Computed values

Q: What does DFT-r2SCAN give for B2 CoTi (#221)?
A: The electronic DOS in a window of about ±0.2 eV centered on the Fermi energy is 0.595 states/eV per atom, the Fermi velocity averaged over the Fermi surface is 4.219 10⁵ m/s, the spin polarisation near the Fermi level is 64.98 % and the largest local magnetic moment (spin contribution) is 1.386 μ_B.

Q: What does rev-vdW-DF2 give for WReS₄ (#187) (cell parameters taken from WReSe₄)?
A: The electronic DOS in a window of about ±0.2 eV centered on the Fermi energy is 0.462 states/eV per atom.

Q: What does DFT-PBEsol give for Co₃In₂P₂ (#166)?
A: The electronic DOS in a window of about ±0.2 eV centered on the Fermi energy is 0.937 states/eV per atom.

Task: estimate the DFT-r2SCAN result for a sheet of Ga₂Se₂Te.
Answer: electronic DOS in a window of about ±0.2 eV centered on the Fermi energy 0.244 states/eV per atom

Task: estimate the AM05 result for δ-WN (P-6m2).
Answer: electronic DOS in a window of about ±0.2 eV centered on the Fermi energy 0.524 states/eV per atom and Fermi velocity averaged over the Fermi surface 6.984 10⁵ m/s

Task: estimate the optB88-vdW result for Fe₃Co₄ (#166) (under uniaxial strain of +2.4% in the [11-20] direction).
Answer: electronic DOS in a window of about ±0.2 eV centered on the Fermi energy 1.607 states/eV per atom

Q: What does DFT-PBE give for θ-Ni2Si (P63/mmc)?
A: The electronic DOS in a window of about ±0.2 eV centered on the Fermi energy is 0.578 states/eV per atom.

Task: estimate the DFT-PBE result for VMo2CrN4 (P-6m2).
Answer: electronic DOS in a window of about ±0.2 eV centered on the Fermi energy 0.458 states/eV per atom

Task: estimate the DFT-r2SCAN result for NbOS (#65) (at a pressure of 8 GPa).
Answer: electronic DOS in a window of about ±0.2 eV centered on the Fermi energy 0.455 states/eV per atom

Task: estimate the DFT-PBE result for Ga₂NSb (#160).
Answer: electronic DOS in a window of about ±0.2 eV centered on the Fermi energy 0.310 states/eV per atom

Q: What does DFT-PBEsol give for white tin (Sn)?
A: The electronic DOS in a window of about ±0.2 eV centered on the Fermi energy is 0.469 states/eV per atom and the Fermi velocity averaged over the Fermi surface is 13.01 10⁵ m/s.

Q: What does LAK give for TiWCP (#187) (under uniaxial strain of -0.5% in the [0001] direction)?
A: The electronic DOS in a window of about ±0.2 eV centered on the Fermi energy is 0.389 states/eV per atom.

Task: estimate the revPBE result for Li₅Bi (#155).
Answer: electronic DOS in a window of about ±0.2 eV centered on the Fermi energy 0.391 states/eV per atom

Task: estimate the DFT-r2SCAN result for HfTaSi₂ (#25) (cell parameters taken from TiTaSi₂).
Answer: electronic DOS in a window of about ±0.2 eV centered on the Fermi energy 0.440 states/eV per atom and Fermi velocity averaged over the Fermi surface 6.533 10⁵ m/s

Q: What does WC give for MoWCo4 (F-43m)?
A: The electronic DOS in a window of about ±0.2 eV centered on the Fermi energy is 1.702 states/eV per atom, the spin polarisation near the Fermi level is -8.06 % and the largest local magnetic moment (spin contribution) is 0.228 μ_B.

Q: What does AM05 give for NbMo (#221)?
A: The electronic DOS in a window of about ±0.2 eV centered on the Fermi energy is 0.566 states/eV per atom, the Fermi velocity averaged over the Fermi surface is 8.649 10⁵ m/s, the G_H is 89.96 GPa, the E_VRH is 239.2 GPa, the Drude plasma energy ħω_p averaged over directions is 8.515 eV and the ⟨ρλ⟩ (orientational average) is 6.227 10⁻¹⁶ Ω m².

Task: estimate the RPBE result for Ti2CSi (Pmc21) (remark: doubtful).
Answer: electronic DOS in a window of about ±0.2 eV centered on the Fermi energy 0.268 states/eV per atom

Task: estimate the DFT (LDA) result for a sheet of NiCoSeTe (remark: doubtful: it relaxed to a cell whose proportions differ from the given one's by over 8%).
Answer: electronic DOS in a window of about ±0.2 eV centered on the Fermi energy 1.104 states/eV per atom and largest local magnetic moment (spin contribution) 0.000 μ_B

Task: estimate the DFT-PBEsol result for zinc-blende FeN (#216) (under biaxial strain of -1.2% in the (001) plane).
Answer: electronic DOS in a window of about ±0.2 eV centered on the Fermi energy 0.648 states/eV per atom, Fermi velocity averaged over the Fermi surface 3.659 10⁵ m/s, strain energy 1.672 meV atom⁻¹ and average in-plane normal stress (+ tensile, − compressive) -2.516 GPa

Q: What does DFT-PBEsol give for CuGaSi (#129)?
A: The electronic DOS in a window of about ±0.2 eV centered on the Fermi energy is 0.292 states/eV per atom.

Q: What does DFT-r2SCAN give for Ta₂NbC₃ (#71)?
A: The electronic DOS in a window of about ±0.2 eV centered on the Fermi energy is 0.305 states/eV per atom.

Task: estimate the DFT-PBE result for LaRu3Sn2 (P6/mmm).
Answer: electronic DOS in a window of about ±0.2 eV centered on the Fermi energy 1.117 states/eV per atom, spin polarisation near the Fermi level -16.07 % and largest local magnetic moment (spin contribution) 0.329 μ_B

Task: estimate the DFT-PBE result for TiMoN₂ (#164).
Answer: electronic DOS in a window of about ±0.2 eV centered on the Fermi energy 0.296 states/eV per atom and Fermi velocity averaged over the Fermi surface 3.600 10⁵ m/s

Q: What does DFT-PBEsol give for W2VGe2Si4 (C2/m)?
A: The electronic DOS in a window of about ±0.2 eV centered on the Fermi energy is 0.321 states/eV per atom.

Q: What does SCAN give for ZrMo₃N₄ (#10)?
A: The electronic DOS in a window of about ±0.2 eV centered on the Fermi energy is 0.437 states/eV per atom.

Q: What does DFT-PBE give for TiCoNiGa (#99)?
A: The electronic DOS in a window of about ±0.2 eV centered on the Fermi energy is 0.709 states/eV per atom, the Fermi velocity averaged over the Fermi surface is 2.631 10⁵ m/s, the spin polarisation near the Fermi level is 14.07 %, the largest local magnetic moment (spin contribution) is 0.769 μ_B, the Drude plasma energy ħω_p averaged over directions is 3.539 eV and the bare in-plane plasma frequency ω_p,ab is 3.915 eV.

Measurements on SrRuO3 (Pnma) find an ordered moment of 1.4 μB (for Ru, neutron powder diffraction).
Task: estimate the DFT-r2SCAN result for cubic perovskite SrRuO₃.
Answer: electronic DOS in a window of about ±0.2 eV centered on the Fermi energy 0.236 states/eV per atom, spin polarisation near the Fermi level -63.63 % and largest local magnetic moment (spin contribution) 1.504 μ_B

Task: estimate the DFT (LDA) result for TaWS₂Se₂ (#156).
Answer: electronic DOS in a window of about ±0.2 eV centered on the Fermi energy 0.431 states/eV per atom

Task: estimate the DFT-r2SCAN result for SrAuMnAs2 (I-4m2).
Answer: electronic DOS in a window of about ±0.2 eV centered on the Fermi energy 0.244 states/eV per atom, spin polarisation near the Fermi level 58.29 % and largest local magnetic moment (spin contribution) 4.022 μ_B

Task: estimate the DFT-r2SCAN result for In₂GaNAs₂ (#156) (at a pressure of 6 GPa).
Answer: electronic DOS in a window of about ±0.2 eV centered on the Fermi energy 0.156 states/eV per atom

Task: estimate the DFT-PBE result for ZnPbS2 (P4mm).
Answer: electronic DOS in a window of about ±0.2 eV centered on the Fermi energy 0.131 states/eV per atom

Task: estimate the DFT (LDA) result for HgTiNSb (#156) (at a pressure of 8 GPa) (remark: doubtful).
Answer: electronic DOS in a window of about ±0.2 eV centered on the Fermi energy 0.144 states/eV per atom